Calculated properties

compound; symmetry; case; functional; remark; result; expt.
half-Heusler TiPtGe; F-43m; -; RPBE; -; lowest ω_opt(Γ) (< 0 if imaginary) 185.9 cm^-1; -
BeCd2HgS4; Pm; -; PET-OMAD-S (machine-learned potential); -; lowest ω_opt(Γ) (< 0 if imaginary) 30.32 cm^-1; -
WMoS4; P-6m2; at 3 GPa; PBE+D3(BJ); -; "lowest ω_opt(Γ) (< 0 if imaginary) 42.62 cm^-1; mean high-frequency relative permittivity 12.90; n_avg (long-wavelength limit, mean over directions) 3.592"; -
matlockite-type BaFBr; -; ε = +2.4% along [110], all other strain components zero; PBEsol; -; "lowest ω_opt(Γ) (< 0 if imaginary) 71.28 cm^-1; mean high-frequency relative permittivity 3.334; n_avg (long-wavelength limit, mean over directions) 1.826"; unstrained BaFBr (P4/nmm): refractive index 1.724 (powder, at 589 nm, along c, grain immersion in white light)
tetragonal Al1 Ru2 W1; P4/mmm, tetragonal; -; SevenNet-l3i5 (machine-learned potential); doubtful: it relaxed to a cell whose proportions differ from the given one's by over 8%; lowest ω_opt(Γ) (< 0 if imaginary) -93.46 cm^-1; -
GaAl2PAs2; P3m1; +1.5% uniaxial strain along [0001]; PBE; -; lowest ω_opt(Γ) (< 0 if imaginary) 64.49 cm^-1; -
monoclinic ordered TiSi0.5Ge0.5; C2/m, monoclinic; (001) in-plane biaxial strain of -1%; PET-MAD-S 1.6 (machine-learned potential); -; lowest ω_opt(Γ) (< 0 if imaginary) 56.05 cm^-1; -
rhombohedral Al2 Co3 Cu3; R-3m, rhombohedral; -; SevenNet-l3i5 (machine-learned potential); -; lowest ω_opt(Γ) (< 0 if imaginary) 102.0 cm^-1; -